First-principles data

Calculations on N on Te's site in Zn3BeTe4 in P-43m with HSE06's form, relaxed yield a position of the donor transition level below the conduction band edge EC, using a hybrid functional with structural relaxation of 3.47 eV. Calculations on zinc blende aluminum nitride (density: 18, kelvin: 300, masses: electron 0.8 hole 8.53) with py-sc-fermi yield a base-10 logarithm of the conduction-band electron concentration (cm⁻³) at room temperature of 17.7. With a simulation of the tandem cell, we obtain for In₂GaP₃ in Imm2 (thickness: 1500, lifetime: 10) a top-cell fill factor of 86 %. Calculations on beta-Sn in I41/amd with DFT (r2SCAN) yield a V/N of 28 Å³ per atom. When it is measured, the volume is 27.05 Å³/atom (diffraction). Calculations on tetragonal perovskite barium titanate with hybrid DFT (HSE06) yield a HSE06 cost of alternation between chains (X) of 0.86 eV/Å², an energy cost of intrachain alternation at X (HSE06) of 29.1 eV/Å² and a lowest tilt-mode force constant (HSE06) of 2.32 eV/Å² for each anion that moves. Calculations on 3C-gallium phosphide with DFT (r2SCAN) yield a ΔEf of -0.5 eV atom⁻¹. In the lab, GaP (F-43m) shows a formation enthalpy of -0.523 eV/atom. Calculations on MgZnS₂ in P4̄m2 with DFT (r2SCAN) yield a ΔEf of -1.3 eV atom⁻¹. Calculations on rhombohedral La2NiMnO6 in R-3 with PBEsol with its own U and V yield a coupling between nearest neighbours by PBEsol with its own U and V (positive if antiferromagnetic) of -16.94 meV. Calculations on MgZn₂O₃ in R3m with QSGW with the vertex yield an Eg (QSGW with vertex corrections) of 4.59 eV and a vertex-corrected QSGW direct band gap of 4.59 eV. Experimentally, MgZn2O3 (alloy, P63mc) has a band gap of 3.99 eV (film, optical transmission). With r2SCAN, between its own band edges, we obtain for N on O's site in wurtzite ZnO in P63mc an EC − ED (r2SCAN only) of 1.23 eV, an acceptor transition level of the defect relative to the valence band maximum, from r2SCAN alone of 0.74 eV and a depth of the deepest defect level from the nearest band edge (r2SCAN only) of 0.50 eV. With GW (G₀W₀@r2SCAN), we obtain for GaAlN2 in P3m1 (start: r²SCAN) a computed energy gap of 4.7 eV. With DFT (r2SCAN), we obtain for Ga₄As₃P in P4̄3m (gap: name G₀W₀ from r²SCAN gap 1.805 direct_gap 1.805, wavelength: 589) an α at λ = 589 nm of 2.83 per μm and a computed Kane energy EP of the lowest direct interband transition of 17.40 eV. Calculations on GaAl3N4 in I-42m (density: 18, kelvin: 300, masses: electron 0.8 hole 5.01) with the equilibrium of donors and electrons yield a depth of EF below the CBM at room temperature of 0.17 eV and a degree of self-compensation of the dopant by native point defects of 0.0 %. Calculations on rhombohedral cesium germanium chloride with DFT (r2SCAN) yield a ΔEf of -1.5 eV atom⁻¹.